Computed values

Formula  Symmetry  Case  Theory  Workfunction [eV]  expt.
ordered Hf<sub>0.5</sub>Ti<sub>0.5</sub>C(10-14)  #166  -  DFT (r2SCAN)  4.3  -
BaCu(0001)  #194  -  r2SCAN+rVV10  2.6  BaCu (P63/mmc): work function 2.5 eV
Y4C5  Pbam  (100) surface  DFT (r2SCAN)  3.4  -
Ba<sub>2</sub>Pd(100)  #136  -  DFT-PBEsol  2.1  -
CoNi2Si6  P-3m1  (0001) surface, no spin  DFT (r2SCAN)  4.8  -
FeNi<sub>2</sub>(101)  #71  -  DFT (r2SCAN)  5.0  -
Ga<sub>6</sub>Pt<sub>3</sub>Sr(001)  #11  -  DFT (r2SCAN)  3.0  -
GePb<sub>3</sub>Tm<sub>5</sub>(001)  #12  -  DFT (r2SCAN)  3.5  -
Ge<sub>7</sub>Ir<sub>3</sub>(111)  #229  -  DFT (r2SCAN)  4.4  -
Te<sub>3</sub>Zr(110)  #63  -  r2SCAN+D4  5.0  -
B<sub>2</sub>Mo<sub>2</sub>Ta<sub>5</sub>W<sub>2</sub>(170)  #65  -  DFT (r2SCAN)  4.6  -
BeNiSi(210)  #62  treated as non-magnetic  DFT (r2SCAN)  4.8  -
PtSr<sub>2</sub>(312)  #140  -  DFT (r2SCAN)  2.6  -
Al<sub>3</sub>Fe(111)  #136  treated as non-magnetic  DFT (r2SCAN)  4.2  -
Al<sub>2</sub>Pd<sub>2</sub>Sr(103)  #129  -  DFT (r2SCAN)  3.6  -
Pd3S  Cmcm  (112) surface  DFT-PBEsol  5.2  -